A neutral Ta-site vacancy (V$_{Ta}$) (site 1 of 2) in Ta$_2$NbWC$_2$ (#156) (24-atom cell, from the pure elements) was studied in r²SCAN+rVV10, where its E$_f$ equals 5.38 eV.
Within HSE06 hybrid DFT, the (100) facet of YCo$_2$Ga$_2$ (#129) (4.0 Å film) is found to have a calculated band-gap energy of 0.00 eV.
Within MEAM (force field), Mg$_2$Y$_3$ (#123) (remark: without LO-TO splitting) is found to have an ω$_{max}$(Γ) of 195 cm⁻¹.
Within HSE06+D3, a sheet of WMo2S4Te2 (Cm) (1 layer) is found to have an avg. NN distance r$_{NN}$ of 2.450 Å, a thickness between the outermost atoms of 3.933 Å, an a-axis lattice constant of 3.251 Å and a b-axis length of 16.74 Å.
A C-for-As substitution (C$_{As}$) in Ga$_4$NP$_2$As (#25) (1 in 4) was studied in r2SCAN meta-GGA, where its calculated largest energy gap near the Fermi level equals 0.685 eV and its calculated HOMO-LUMO gap equals 0.000 eV.
The (010) facet of PdNiTe (#62) (9.4 Å film) was studied in PET-OMat-S (machine-learned potential), where its surface energy σ equals 0.71 J m⁻².
A Sc-for-Pd substitution (Sc$_{Pd}$) in L12 Pd$_3$Sn (1 in 24) was studied in mBJ, where its calculated HOMO-LUMO gap equals 0.000 eV.
Within r²SCAN+rVV10, the (100) facet of Sr$_2$Ag$_2$Ga (#15) (10.0 Å film) is found to have an electronic density of states near the Fermi level (within about 0.2 eV) of 0.587 states/eV per atom.
The (001) surface of BaPdIn (P213) (10.7 Å film) was studied in r²SCAN+SOC, where its electronic density of states near the Fermi level (within about 0.2 eV) equals 0.605 states/eV per atom.
In2Si2O7 (Fd-3m) was studied in HSE06 hybrid DFT, where its calculated largest energy gap near the Fermi level equals 3.777 eV and its calculated HOMO-LUMO gap equals 3.777 eV.
Within r2SCAN meta-GGA, Ag3Ga2 (R-3) is found to have an a-axis lattice constant of 7.492 Å, a c-axis length of 16.35 Å, a volumetric mass density of 8.706 g/cm³, an avg. NN distance r$_{NN}$ of 2.600 Å and a closest atom–atom distance of 2.531 Å.
The (001) facet of Pt$_2$NiCu$_3$ (#141) (22.0 Å film) was studied in MACE-MPA-0 (machine-learned potential), where its surface energy σ equals 1.50 J m⁻².
The (001) surface of CaBi2O4 (C2/m) (12.2 Å film) was studied in DFT (PBEsol), where its electron affinity χ equals 3.58 eV.
Within HSE06 hybrid DFT, Ti$_3$IrPdIn$_3$ (#174) is found to have an electronic density of states near the Fermi level (within about 0.4 eV) of 0.506 states/eV per atom.
The (001) facet of perovskite CdSnO$_3$ (11.0 Å film) was studied in HSE06 hybrid DFT, where its calculated smallest valence-to-conduction band gap at the same k-point equals 2.342 eV. Measurements on bulk CdSnO3 (Pnma) find a band gap of 3.0 eV (powder).
The (010) facet of Ca$_4$AuSnN$_2$ (#38) (7.0 Å film) was studied in HSEsol (remark: doubtful: it includes the strain energy of another functional's geometry), where its surface energy σ equals 1.11 J m⁻².